Within PET-OMAD-S (machine-learned potential), In2Ga2AlAs5 (Imm2) is found to have a compression modulus of 59 GPa.
Within DFT (PBEsol), CsKO (R3m) (remark: doubtful) is found to have a static εr of 9.0.
Within EAM (force field), Co2FeAl (Fm-3m) (-1.5% [111] uniaxial strain) is found to have a lowest ω_opt(Γ) (< 0 if imaginary) of 193.3 cm^-1.
AlB3N3P (Cm) was studied in HSE06 hybrid DFT (remark: doubtful: it includes the strain energy of another functional's geometry), where its formation enthalpy equals -0.70 eV/atom.
In experiments on unstrained LiNbO2 (P63/mmc), the volume is 9.66 Å³/atom (diffraction). Within MS0, layered LiNbO2 (-3% [11-20] uniaxial strain) is found to have a volume per atom of 9.3 Å3/atom.
V2O (P-3m1) was studied in DFT (PBEsol), where its volume per atom equals 10.2 Å3/atom.
InGaAlSb3 (C2221) was studied in PET-OMAD-S+D3(BJ) (machine-learned potential), where its Hill-averaged shear modulus GH equals 23.95 GPa, its Hill Young's modulus EH equals 62.20 GPa, its VRH Poisson's ratio equals 0.299, its Vickers hardness (empirical model) equals 3.616 GPa, its isotropic aggregate VP equals 3.929 km s⁻¹ and its transverse wave speed cT in a polycrystalline solid equals 2.105 km s⁻¹.
HfS2 (R-3m) (-0.5% [0001] uniaxial strain) was studied in vdW-DF-C09, where its volume per atom equals 21.8 Å3/atom.